DFT results

[DFT (PBEsol)] BaSrCaMoO6 [F-43m]: volume = 14.2 Å³ per atom
[BEEF-vdW] InBi [P4/nmm]: density of states within about 0.4 eV of the Fermi level = 0.419 states/eV per atom
[PBEsol+SOC] Co₃NiTa₂ [R-3m, #166]: theoretical band gap = 0.00 eV
[r2SCAN meta-GGA] CuPdSb₂ [P-3m1, #164]: density = 8.550 g/cm³, mean distance to the nearest neighbour = 2.694 Å, lattice constant a = 4.189 Å, lattice constant c = 5.284 Å, mean distance from the Cu site to its 8 nearest neighbours = 2.734 Å
[HSE06 hybrid DFT] BaFMgSb [P4/nmm, #129]: theoretical band gap = 1.76 eV
[HSEsol] Au₂PtZn [I-4m2, #119]: volume = 15.6 Å³ per atom
[DFT-LDA] ordered Sr₀.₅Ca₀.₅ZrN₂ [P4mm, #99], fixed SrCaTi₂N₄ cell: theoretical smallest direct gap = 0.889 eV
[DFT (PBEsol)] Au2AgCoIn2 [C2] (remark: not the ground state; doubtful): lattice constant a = 9.092 Å
[WC] InZr₇ [Fm-3m, #225] (remark: doubtful: it includes the strain energy of another functional's geometry): energy of formation = -0.07 eV per atom
[r2SCAN meta-GGA] CrIr₃Mn₃V [P-6m2, #187], -1% [11-20] uniaxial strain (remark: without LO-TO splitting): top optical phonon = 284 cm⁻¹
[DFT (PBEsol)] MoV₇ [I4/mmm, #139]: bulk modulus = 207 GPa
[r2SCAN meta-GGA] Sn2GeSi7 [R3m]: theoretical smallest direct gap = 0.475 eV
[optB88-vdW] GeTiZr [P-62m, #189]: energy of formation = -0.73 eV per atom
[HSEsol] CuInAg [P21/m], on the lattice of CuInSn: theoretical band gap = 0.00 eV
[r2SCAN meta-GGA] N₃NbTiZr [P6₃22, #182]: resistivity from phonons at 300 K (in the basal plane) = 63.06 μΩ cm, resistivity from phonons at 300 K (along c) = 42.34 μΩ cm, electron-phonon coupling constant λ = 0.756, electrons' mean free path at 300 K = 2.301 nm
[r2SCAN meta-GGA] Al₂InRh [I-4m2, #119]: energy of formation = -0.28 eV per atom
[DFT (PBEsol)] LuAgZn2 [Fm-3m]: bulk modulus = 93 GPa
[HSE12] ordered Ge₀.₇₅Si₀.₂₅ [R3m, #160]: volume = 21.9 Å³ per atom
[r2SCAN meta-GGA] F₆PdZn [R-3, #148] (remark: without LO-TO splitting): top optical phonon = 582 cm⁻¹
[r2SCAN meta-GGA] Se₂Ti [R3m, #160]: density of states within about 0.2 eV of the Fermi level = 0.505 states/eV per atom, mean Fermi velocity = 1.374 10⁵ m/s
[GLLB-SC] BiCl₆InK₂ [R3, #146], [11-20], [0001] shear strain component = +3.38%: theoretical smallest direct gap = 3.841 eV
[RPA@r²SCAN] L12 GaPt₃: energy of formation = -0.48 eV per atom [experimental value: formation enthalpy -165 kJ/mol, or -0.428 eV/atom (powder, direct synthesis calorimetry at 1373 K)]
[MACE-MPA-0 (machine-learned potential)] O₄SbSc [Cmmm, #65]: shear modulus (Hill average) = 84.13 GPa, Young's modulus (Hill average) = 214.9 GPa, Poisson's ratio (Hill average) = 0.278, longitudinal speed of sound in a polycrystal = 7.252 km/s, transverse speed of sound in a polycrystal = 4.024 km/s, elastic Debye temperature = 578.3 K
[DFT (PBEsol)] Lu₃O₄S₃Sc [Amm2, #38]: lowest optical phonon at the zone centre (negative if imaginary) = 88.47 cm⁻¹, mean electronic relative permittivity = 7.060, long-wavelength refractive index (mean over directions) = 2.657
[HISS] AgRuW₂ [Cmmm, #65]: volume = 15.0 Å³ per atom
[HSE06 hybrid DFT] ordered TaW₀.₅Mo₀.₅P₂ [P-6m2, #187]: density of states within about 0.2 eV of the Fermi level = 0.389 states/eV per atom
[PET-OMat-S (machine-learned potential)] Au2CuIn [I4/mmm] (remark: without LO-TO splitting): top optical phonon = 149 cm⁻¹
[mBEEF] GeO₄Ti [I-4m2, #119]: energy of formation = -2.56 eV per atom
[r2SCAN meta-GGA] CdPbS₄Sn₂ [C2/m, #12]: density = 5.801 g/cm³, mean distance to the nearest neighbour = 2.684 Å, lattice constant a = 13.50 Å, lattice constant b = 4.109 Å, lattice constant c = 7.198 Å, β of the conventional cell = 100.7 °
[PET-OMAD-S (machine-learned potential)] Ga₂InP₂Sb [Imm2, #44], uniaxially strained by -2.25% along [010], zero transverse strain: lowest optical phonon at the zone centre (negative if imaginary) = 48.05 cm⁻¹
[r2SCAN meta-GGA] CdPb₄STe₄ [R-3m, #166], at 4 gigapascals: lattice constant a = 4.375 Å, lattice constant c = 53.31 Å, density = 8.362 g/cm³, mean distance to the nearest neighbour = 3.050 Å, shortest distance from S to its first shell of neighbours = 2.956 Å, longest distance from S to its first shell of neighbours = 2.956 Å
[DFT (PBEsol)] Al₅AsN₂PSb [Cm, #8]: bulk modulus = 85 GPa